How well do first-principles methods describe CsTb2Ag3Se5 (Cmcm)?

Volume
- calculated, r²SCAN+rVV10: 26.01 Å³/atom
- measured: 26.14 Å³/atom (diffraction)